Simulation summary

Q: What does GGA-PBEsol give for CaF2-type nickel disilicide (-0.75% equibiaxial strain in (110))?
A: The volume is 12.9 Å³ per atom.
Experimentally, unstrained NiSi2 (Fm-3m) has a volume of 13.17 Å³/atom (diffraction).

Q: What does r²SCAN give for tetragonal MgZn4Se5 [I-4]?
A: The lowest optical phonon at the zone centre (negative if imaginary) is 76.27 cm⁻¹, the mean electronic relative permittivity is 5.881, the long-wavelength refractive index (mean over directions) is 2.425 and the birefringence (extraordinary less ordinary index) is -0.001.

Task: estimate the mBEEF result for monoclinic Ta3NbPd8 [C2/m].
Answer: volume 15.2 Å³ per atom

Task: estimate the GGA-PBEsol result for PtCu5 [P-62m].
Answer: density of states within about 0.2 eV of the Fermi level 0.364 states/eV per atom, Drude plasma energy (mean over directions) 6.729 eV, Drude plasma energy (in the basal plane) 6.885 eV, Drude plasma energy (along c) 6.406 eV, resistivity times mean free path, ρλ (mean over directions) 8.209 10⁻¹⁶ Ω m² and resistivity times mean free path, ρλ (in the basal plane) 7.888 10⁻¹⁶ Ω m²